Calculated properties

Formula & Space group & Functional & Result & experiment \\
\hline
beta-Ga$_{2}$O$_{3}$ & C2/m, #12 & SevenNet-0+D3(BJ) (machine-learned potential) & polycrystalline shear modulus in the Voigt-Reuss-Hill approximation 64.29 GPa; Young's modulus (Voigt–Reuss–Hill average) 169.9 GPa & shear modulus = 79.9 GPa (single crystal, resonant ultrasound spectroscopy), Young's modulus = 261 GPa (β, single crystal, nanomechanical resonators) \\
Pt-Au compound Pt$_{7}$Au & Fm-3m, #225 & PET-OMat-S (machine-learned potential) & polycrystalline shear modulus in the Voigt-Reuss-Hill approximation 44.35 GPa; Young's modulus (Voigt–Reuss–Hill average) 125.1 GPa; second-order elastic constant C$_{11}$ 265.4 GPa; second-order elastic constant C$_{12}$ 218.6 GPa; second-order elastic constant C$_{44}$ 67.96 GPa; Poisson's ratio from the Hill-averaged bulk and shear moduli 0.411 & - \\
zirconium tantalum silicide ZrTa$_{3}$Si$_{4}$ & Pm, #6 & PET-OMAD-S (machine-learned potential) & polycrystalline shear modulus in the Voigt-Reuss-Hill approximation 91.45 GPa; Young's modulus (Voigt–Reuss–Hill average) 233.4 GPa; Poisson's ratio from the Hill-averaged bulk and shear moduli 0.276; polycrystalline P-wave velocity 5.446 km s⁻¹; transverse acoustic velocity v$_{T}$ in polycrystalline form 3.028 km s⁻¹; θ$_{D}$^el 402.4 K & - \\
yttrium scandium nitride YSc$_{2}$N$_{3}$ & P2$_{1}$/m, #11 & PET-OMat-S (machine-learned potential) & polycrystalline shear modulus in the Voigt-Reuss-Hill approximation 132.5 GPa; Young's modulus (Voigt–Reuss–Hill average) 316.9 GPa; Poisson's ratio from the Hill-averaged bulk and shear moduli 0.196; polycrystalline P-wave velocity 8.502 km s⁻¹; transverse acoustic velocity v$_{T}$ in polycrystalline form 5.228 km s⁻¹; θ$_{D}$^el 738.0 K & - \\